First-principles data

Formula; Symmetry; Case; measured; Functional; Remark; Result
CaZnO2; R-3m; lattice fixed to that of SrZnO2; -; LDA+U; -; calculated minimum direct band gap 2.582 eV
Li2BaSnO4; I-42m; -; -; SCAN+rVV10; -; E_f -2.30 eV atom⁻¹
boron thiophosphate (BPS4); I222; -; BPS4 (alloy, Ibam): band gap 3.3 eV (UV-vis-NIR spectroscopy); GW (G0W0 from r2SCAN); -; calculated E_gap 3.82 eV
TiPt2; I4/mmm; on the lattice of HfPt2; -; DFT (PBEsol); -; "ρλ figure of merit for basal-plane transport 11.32 10⁻¹⁶ Ω m²; bulk resistivity × MFP, c direction 17.86 10⁻¹⁶ Ω m²"
TiCuGe; P4/nmm; -; -; DFT (PBEsol); -; "lowest zone-centre optic mode frequency (negative when imaginary) 109.9 1/cm; phonon resistivity ρ_ph perpendicular to c at room temperature 14.42 μΩ cm; c-axis resistivity due to electron-phonon scattering at room temperature 13.82 μΩ cm; λ_ep 0.212; electronic mean free path at room temperature 9.751 nm"
TiV2Cr; P4/mmm; -; -; WC; -; atomic volume 13.4 Å^3/atom
Zr4SiGe; I422; -; -; TM; -; "density of states N(E) averaged over approximately E_F ± 0.4 eV 0.560 states/eV per atom; enthalpy of mixing ΔH_mix from the I4/mcm end members Zr2Si and Zr2Ge 2.654 meV/atom"
HfZr2S2Se4; P3m1; (0001)-plane biaxial strain: -1.5%; -; HSE06+D3(BJ); -; atomic volume 22.4 Å^3/atom
V3Mo3Pd2; R32; -; -; PET-OMat-S (machine-learned potential); -; lowest zone-centre optic mode frequency (negative when imaginary) 79.76 1/cm
In3VO4; Imm2; -; -; HSE06 hybrid DFT; doubtful; conduction-band effective mass 0.40 mₑ
CdZnSeTe; I2_12_12_1; -; -; PBEsol+D3(BJ); -; calculated minimum direct band gap 0.720 eV
ZnHOF; R3m; relaxed from the Cm phase; -; r2SCAN meta-GGA; -; "lowest zone-centre optic mode frequency (negative when imaginary) 163.6 1/cm; direction-averaged optical dielectric constant 2.576; orientationally averaged refractive index in the long-wavelength limit 1.605"
NaGaSe2; I-42d; -; -; B1WC; -; calculated E_gap 2.80 eV
SnPbGe3Si3; Pm; (001)-plane biaxial strain: +0.8%; -; GFN1-xTB (tight binding); -; lowest zone-centre optic mode frequency (negative when imaginary) -27.83 1/cm
In5P2AsSb2; R3m; -; -; DFT (PBEsol); -; E_f -0.11 eV atom⁻¹
Pd2InF8; C2/m; -0.5% uniaxial strain along [010]; -; PET-MAD-S 1.6 (machine-learned potential); -; lowest zone-centre optic mode frequency (negative when imaginary) 67.15 1/cm
CdZn4Se4Te; R3m; (11-20)-plane biaxial strain: -1.6%; -; r2SCAN meta-GGA; -; "strain energy per atom 4.379 meV/atom; average in-plane normal stress (+ tensile, − compressive) -1.762 GPa"
VCoGe; P6_3/mmc; (0001)-plane biaxial strain: -2.4%; -; DFT (PBEsol); -; lowest zone-centre optic mode frequency (negative when imaginary) -87.52 1/cm
B2 CoGa; Pm-3m; shear strain of +6.75% between the [001] and [110] directions; -; optB88-vdW; -; "density of states N(E) averaged over approximately E_F ± 0.2 eV 0.774 states/eV per atom; Fermi velocity averaged over the Fermi surface 2.479 10⁵ m/s; strain energy per atom 16.63 meV/atom; shear stress 6.470 GPa"
Y2Mn2CoNiGe4; C222; -; -; MACE-MPA-0 (machine-learned potential); -; "G_VRH 52.54 GPa; VRH Young's modulus 133.7 GPa; Poisson's ratio ν_H in the Hill approximation 0.273; aggregate compressional wave velocity V_P 4.944 km/s; transverse sound velocity v_t of the polycrystalline aggregate 2.765 km/s; θ_D from elastic constants 357.7 K"
WRu4Al3; I4/mmm; -; -; DFT (PBEsol); -; lowest zone-centre optic mode frequency (negative when imaginary) 131.9 1/cm
YNiHgSn2; I-4m2; -; -; SOGGA; -; density of states N(E) averaged over approximately E_F ± 0.2 eV 0.313 states/eV per atom
MgCu2GeTe4; I-42m; +4.5% biaxial strain parallel to (001), zero out-of-plane strain; -; HSE06 hybrid DFT; -; calculated E_gap 0.74 eV
titanium monoaluminide (TiAl); Cmcm; -; -; r2SCAN meta-GGA; -; atomic volume 16.3 Å^3/atom
NbPt2; Immm; shear strain of +1.5% between the [100] and [001] directions; -; r2SCAN meta-GGA; -; lowest zone-centre optic mode frequency (negative when imaginary) 104.6 1/cm
CaSe2; I4/mcm; -; -; HSE06 hybrid DFT; -; atomic volume 24.6 Å^3/atom
potassium metaaluminate (KAlO2); Pna2_1; -; KAlO2 (Pbca): formation enthalpy -1141 kJ/mol (298 K); HSE06 hybrid DFT; -; E_f -2.64 eV atom⁻¹
Ga5AlP2As4; R3; +3.6% [1-100] uniaxial strain; -; r2SCAN meta-GGA; -; lowest zone-centre optic mode frequency (negative when imaginary) 67.56 1/cm
Ca5As8; C2/m; -; -; DFT (PBEsol); -; "direction-averaged hole mass m_h (harmonic mean) 0.241 mₑ; G_VRH 31.21 GPa; VRH Young's modulus 77.05 GPa; frequency of the highest optical mode at Γ in the computed cell 263.3 1/cm; Poisson's ratio ν_H in the Hill approximation 0.234; aggregate compressional wave velocity V_P 4.663 km/s"
Co4SiGe; P4/mmm; -; -; PET-OMat-S (machine-learned potential); -; "frequency of the highest optical mode at Γ in the computed cell 405.3 1/cm; enthalpy of mixing ΔH_mix from the Fm-3m end members Co2Si and Co2Ge 2.091 meV/atom"
BaGeAs2O8; C2/m; -; -; r2SCAN+D3(BJ); -; calculated minimum direct band gap 3.962 eV
AlB4N5; I-4; (001)-plane biaxial strain: +4.5%; -; TM; -; "strain energy per atom 50.08 meV/atom; average in-plane normal stress (+ tensile, − compressive) 25.46 GPa"